Be2Ge2P3Bi (space group C2, no. 5) by HSE06 -> calculated direct gap Eg,dir 1.233 eV, direction-averaged hole mass mh (harmonic mean) 0.209 mₑ
MgB2Se4 (space group I4/m), on the lattice of MgB2S4 by HSE06 -> calculated direct gap Eg,dir 2.054 eV
Zr4O4TeS3 (space group I4mm, no. 107) by r2SCAN+D3(BJ) -> calculated direct gap Eg,dir 1.298 eV
Ge2Se5 (space group C2/m, no. 12) by GW (G0W0@HSE06) -> calculated direct gap Eg,dir 1.762 eV
Sn2BiScSe2S3 (space group Cm, no. 8), +2.4% biaxial strain in the (001) plane by WC -> calculated direct gap Eg,dir 0.720 eV
InAlO3 (space group R3c, no. 161), -1% biaxial strain in the (0001) plane by evGW@r2SCAN -> calculated direct gap Eg,dir 5.058 eV
Cs2BaCd2Te4 (space group C2/m, no. 12) by HSE06 -> calculated direct gap Eg,dir 2.269 eV
Nb2MoO8 (space group Cmm2, no. 35) by evGW@r2SCAN -> calculated direct gap Eg,dir 3.454 eV
BN (space group F-43m) by GW (G0W0@PBE) -> calculated direct gap Eg,dir 11.00 eV; vs measured: BN (hexagonal (h-BN), P63/mmc): smallest direct gap = 6.45 eV (film, doped, 300 K, photocurrent excitation spectroscopy)
SrMoS4 (space group I41/amd, no. 141) by AM05 -> calculated direct gap Eg,dir 1.143 eV
Cs4RbAuO2S (space group P4/mmm) by AM05 -> calculated direct gap Eg,dir 1.572 eV
C7H6ClN3O4S2 (space group P1, no. 1), +1.5% biaxial strain in the (001) plane, other dimensions held by DD-r2SCANH -> calculated direct gap Eg,dir 6.327 eV
PbSe (space group P63mc, no. 186) by BEEF-vdW (remark: doubtful: it relaxed to a cell whose proportions differ from the given one's by over 8%) -> calculated direct gap Eg,dir 0.300 eV; vs measured: PbSe (rocksalt, Fm-3m): smallest direct gap = 0.29 eV (300 K)
C6H9BrN2Se2 (space group C2/c, no. 15) by r2SCAN+rVV10 -> calculated direct gap Eg,dir 2.567 eV
C2N2Te2Se (space group Pnma, no. 62), at 1 GPa by HSE06+D3(BJ) -> calculated direct gap Eg,dir 1.914 eV, direction-averaged hole mass mh (harmonic mean) 0.667 mₑ
Sr2Zr3O8 (space group C2/m, no. 12), at 4 GPa by r²SCAN -> calculated direct gap Eg,dir 4.659 eV
LaF2I (space group R-3m, no. 166) by rev-vdW-DF2 (remark: doubtful: two programs disagree under rev-vdW-DF2) -> calculated direct gap Eg,dir 3.243 eV
SnCdSSe (space group P2/m, no. 10) by MS-B86bl (remark: doubtful: the gap is so narrow that the bands may be crossed or inverted) -> calculated direct gap Eg,dir 0.318 eV
Cd5HgS4Se2 (space group P3m1, no. 156) by HSE06 -> calculated direct gap Eg,dir 1.303 eV
tetragonal scheelite BiVO4 (space group I41/a) by r²SCAN -> calculated direct gap Eg,dir 2.465 eV
N (space group Cmcm, no. 63), at 3 GPa by B1WC -> calculated direct gap Eg,dir 8.546 eV; vs measured: N2 (Pa-3): optical gap = 8.5 eV (film, 6 K, VUV absorption)
GaB2P3 (space group Imm2, no. 44) by optB88-vdW -> calculated direct gap Eg,dir 0.871 eV
4BS (Pb5SO8), -2% biaxial strain in the (001) plane by GW (G0W0@PBE) -> calculated direct gap Eg,dir 3.106 eV
argutite (GeO2) by GLLB-SC -> calculated direct gap Eg,dir 3.443 eV; vs measured: band gap = 4.68 eV (rutile)